Calculated properties

Calculations on RuAgF6 (R-3) with SCAN (remark: doubtful: the run may have ended in a false, metastable or unconverged electronic or spin state) yield a highest spin moment of any atom of 0.370 μB.
Calculations on TiV3O8 (Pm) (shear strain of +2.4% between the [100] and [010] directions) with DFT (r2SCAN) yield a highest spin moment of any atom of 1.082 μB, a strain energy of 0.684 meV atom⁻¹ and a tangential stress of 0.525 GPa.
Calculations on LiOsF6 (R-3) with DFT (r2SCAN) yield a highest spin moment of any atom of 2.286 μB.
With HISS, we obtain for CuGeF4 (C2/c) (pressurized to 3 GPa) a highest spin moment of any atom of 0.848 μB.
With hybrid DFT (HSE06), we obtain for Ba2MnSe4 (Fmmm) (-3% uniaxial strain along [100], other dimensions held) (remark: not the ground state) a highest spin moment of any atom of 3.781 μB.
Calculations on K2PbMnV2O8 (P-3m1) (fixed K2BaMnV2O8 cell) with DFT-PBEsol yield a highest spin moment of any atom of 4.009 μB.
With rMGGAC, we obtain for KNiRhCl6 (P-31c) a highest spin moment of any atom of 1.656 μB.
Calculations on monoclinic NiWO4 (uniaxial ε_[010] = +4.5%, ε⊥ = 0) with WC yield a highest spin moment of any atom of 1.581 μB. In experiments on NiWO4 (P2/c), the ordered moment is 2.25 μB (for Ni, by neutron diffraction, on a single crystal).
With optB86b-vdW+SOC, we obtain for PuGe2 (C2/c) (+2.25% uniaxial deformation along [001]) a highest spin moment of any atom of 4.643 μB and a maximum absolute m_orb over all atomic sites of 2.391 μB.
Calculations on KRuBi2O6 (R3) with hybrid DFT (HSE06) yield a highest spin moment of any atom of 2.052 μB.
With DFT (LDA), we obtain for Ba2GdSbO6 (Fm-3m) a highest spin moment of any atom of 6.867 μB.
Calculations on Ba4CuO5 (I4/m) (on the lattice of Ca4CuO5) with DFT (r2SCAN) yield a highest spin moment of any atom of 0.619 μB.
With PBE+U, we obtain for Mg2CrAsO6 (Cmcm) a highest spin moment of any atom of 2.920 μB.
With hybrid DFT (HSE06), we obtain for Cs2MnF5 (P4/mmm) (under biaxial strain of +1.5% in the (001) plane) (remark: not the ground state) a highest spin moment of any atom of 3.770 μB.
Calculations on C14H20CuF12N2O2 (P2/c) with r2SCAN+D3(BJ) yield a highest spin moment of any atom of 0.620 μB.
Calculations on CuMnO2 (P-1) (under biaxial strain of -2% in the (001) plane) with SCAN yield a highest spin moment of any atom of 3.637 μB. When unstrained CuMnO2 (triclinic low-temperature crednerite (C-1 setting), P-1) is measured, the ordered moment is 3.03 μB (for Mn, 4 K, neutron powder diffraction).
Calculations on CuFeCoSnGe (Pmma) (90° spin-spiral state) with DFT-PBEsol yield a highest spin moment of any atom of 1.294 μB and a density of states within about 0.4 eV of the Fermi energy of 0.737 states/eV per atom.
Calculations on MnIrO4 (P2/m) (under biaxial strain of +1% in the (100) plane) with hybrid DFT (HSE06) (remark: doubtful) yield a highest spin moment of any atom of 3.251 μB.
Calculations on SrRuTeO6 (P312) (-2.25% biaxial strain in the (0001) plane) with hybrid DFT (HSE06) yield a highest spin moment of any atom of 1.317 μB, a strain energy of 13.95 meV atom⁻¹ and an average in-plane stress (tensile positive) of -7.129 GPa.
With hybrid DFT (HSE06), we obtain for Mg3VO4 (Cmmm) a highest spin moment of any atom of 2.587 μB.
With DFT-PBEsol, we obtain for NiMoO4 (Cmcm) (up-down-up-down spin configuration) a highest spin moment of any atom of 1.468 μB and a magnetic energy difference E − E(FM start) of -27.23 meV per Ni atom. Measurements on NiMoO4 (C2/m) find an ordered moment of 1.62 μB (for Ni, 1.5 K, neutron powder diffraction).
With HSE12s, we obtain for MnVSe3 (P2_1/m) (under biaxial strain of +2.25% in the (001) plane) a highest spin moment of any atom of 4.271 μB.
Calculations on Ba3Fe2SnO9 (P-3m1) with BLYP yield a highest spin moment of any atom of 3.142 μB.
Calculations on Gd4PdO7 (C2/m) with DFT-PBEsol yield a highest spin moment of any atom of 6.776 μB.